Simulation summary

Task: estimate the PBEsol result for As1 Li2 Nb1 O6 in R-3.
Answer: calculated minimum direct energy gap 3.123 eV

Task: estimate the r2SCAN result for Ir1 Ni1 Pt2 Ta2 Zn2 in C222 (-1.6% (001) biaxial strain).
Answer: DOS near E_F (about ±0.2 eV) 0.568 states/eV per atom, E_strained − E_unstrained 9.490 meV per atom and mean biaxial stress (tension positive) -6.657 GPa

Q: What does PET-OMAD-S (machine-learned potential) give for Ba1 Ca4 Cd1 in P4/mmm (+3% (001) biaxial strain)?
A: The E_strained − E_unstrained is 4.712 meV per atom and the mean biaxial stress (tension positive) is 0.657 GPa.

Q: What does PET-OMAD-S (machine-learned potential) give for BaPdCdGa in R3m (+2% uniaxial strain along [0001], other dimensions held)?
A: The lowest ω_opt(Γ) (< 0 if imaginary) is 60.80 1/cm.

Q: What does PET-OMat-S+D3(BJ) (machine-learned potential) give for In1 N1 in F-43m (+0.8% (001) biaxial strain)?
A: The atomic volume is 15.9 A^3/atom.
As measured, unstrained In1 N1 (P63mc) has a volume of 15.39 Å³/atom (diffraction).

Task: estimate the PBEsol result for Au2Ni3Sn2 in R-3m.
Answer: E_form -0.14 eV atom⁻¹

Q: What does rVV10 give for As2TeSeCl2 in P-1?
A: The atomic volume is 26.9 A^3/atom.

Task: estimate the r2SCAN result for N1 Sc1 in P-6m2 (remark: without LO-TO splitting).
Answer: highest phonon wavenumber at q = 0 (without LO–TO splitting) 336 1/cm
As measured, N1 Sc1 (Fm-3m) has a highest zone-centre phonon of 340.7 cm⁻¹ (film, spectroscopic ellipsometry).

Task: estimate the rVV10 result for BiInSb2Te6 in Cm.
Answer: Hill shear modulus 14.78 GPa, Young's modulus (Voigt–Reuss–Hill average) 38.68 GPa and Voigt-Reuss-Hill Poisson ratio ν_VRH 0.309

Task: estimate the PET-OMat-S (machine-learned potential) result for Pb5 Se6 Sr1 in C2/m.
Answer: atomic volume 30.3 A^3/atom

Q: What does HSE06 give for Au2 Ga1 Mn1 in Fm-3m?
A: The DOS near E_F (about ±0.2 eV) is 0.282 states/eV per atom, the spin polarization near E_F is -18.86 % and the maximum local spin moment is 4.485 Bohr magnetons.

Task: estimate the r2SCAN+D3(BJ) result for F1 La1 S1 in P-6m2 (remark: doubtful: it includes the strain energy of another functional's geometry).
Answer: E_form -3.46 eV atom⁻¹

Task: estimate the LDA result for Nb1 Ni1 Te1 in P3m1 (fixed NiSbTe cell).
Answer: calculated E_gap 0.00 eV

Task: estimate the DD-RSH-CAM result for Na7 O6 Sb1 in R3.
Answer: calculated E_gap 5.78 eV

Q: What does optB86b-vdW give for Al3 Fe1 Mn2 in P4/mmm?
A: The calculated E_gap is 0.00 eV.

Q: What does PET-MAD-S 1.6 (machine-learned potential) give for chalcopyrite ZnSiSb2?
A: The atomic volume is 27.5 A^3/atom.